Calculated properties

CaLaAuCu [F-43m] | r²SCAN | cell volume per atom: 24 Å³/atom
CuGa2PSe2 [#119] | Hartree-Fock | cell volume per atom: 24 Å³/atom
Ba2CuNiO4 [C2/m], -1% biaxial strain in the (001) plane | GGA-PBEsol | cell volume per atom: 15 Å³/atom
SnSe2 (tin selenide) [#194] | PBEsol+D3(BJ) | cell volume per atom: 23 Å³/atom; vs measured: SnSe2 (P-3m1): volume = 25.64 Å³/atom (diffraction)
LaNbO4 (lanthanum niobium oxide) [#12] | GGA-PBEsol | cell volume per atom: 17 Å³/atom; vs measured: LaNbO4 (C2/c): volume = 13.95 Å³/atom (diffraction)
BaSrAlNbO6 [#216] | PET-OMAD-S (machine-learned potential) | cell volume per atom: 12 Å³/atom
Cd3HgS4 (cadmium mercury sulfide) [#156] | Stillinger-Weber (force field) | cell volume per atom: 25 Å³/atom
Rb2CrF5 (rubidium chromium fluoride) [#123], +3% biaxial strain in the (001) plane | GGA-PBEsol | cell volume per atom: 20 Å³/atom; vs measured: unstrained Rb2CrF5 (Pnma): volume = 16.11 Å³/atom (diffraction)
LiBrF2 [R-3m] | r²SCAN | cell volume per atom: 15 Å³/atom
Mg5S4Te [#119], +1% biaxial strain in the (001) plane | LDA | cell volume per atom: 24 Å³/atom
AlB2-type TiB2 [#191] | HISS | cell volume per atom: 8 Å³/atom; vs measured: volume = 8.55 Å³/atom (diffraction)
ZnHfO3 (zinc hafnium oxide) [#161] | SCAN+rVV10 | cell volume per atom: 11 Å³/atom